Calculated properties

Sb2CrO2S3 (space group I4/mmm, tetragonal), ferromagnetic (110) sheets with alternating magnetization / HISS / magnetic moment: 0.00 μB/atom
TiRuAl2 (space group F-43m), +2.25% biaxial strain in the (111) plane, other dimensions held / vdW-DF-C09 / calculated minimum direct band gap: 0.423 eV
PICl6 (space group P-421m, tetragonal), at 8 GPa / r2SCAN+D4 / optical absorption threshold at 10 per micron: 3.307 eV / power reflection coefficient at 589 nm: 15.94 % / refractive index n (λ = 589 nm): 2.329 / optical extinction coefficient at a wavelength of 589 nm: 0.000 / refractive index n (λ = 193 nm): 1.583 / optical extinction coefficient at a wavelength of 193 nm: 0.652
Hf3Ti2O10 (space group R-3m, rhombohedral) / TM (remark: doubtful: it includes the strain energy of another functional's geometry) / formation energy per atom: -3.30 eV atom⁻¹
IrPtAg2Al4 (space group P4mm), -1.5% uniaxial strain along [100] / LDA / electronic density of states near the Fermi level (within about 0.2 eV): 0.307 states/eV per atom
Ni3AuSn3 (space group Cm, monoclinic) / r2SCAN (remark: doubtful: it includes the strain energy of another functional's geometry) / formation energy per atom: -0.10 eV atom⁻¹
rhombohedral Zn2GeO4, under uniaxial strain of -3% in the [0001] direction / B3LYP / calculated minimum direct band gap: 4.189 eV / total energy per atom referenced to zero strain: 7.095 meV per atom / uniaxial tensile stress (negative in compression): -5.501 GPa [experiment: unstrained Zn2GeO4 (R-3): band gap 4.4 eV (powder, diffuse reflectance)]
Fe4N3 (space group I4/mmm, tetragonal), ferromagnetic order / HSE06 / maximum atom-resolved spin moment: 3.428 Bohr magnetons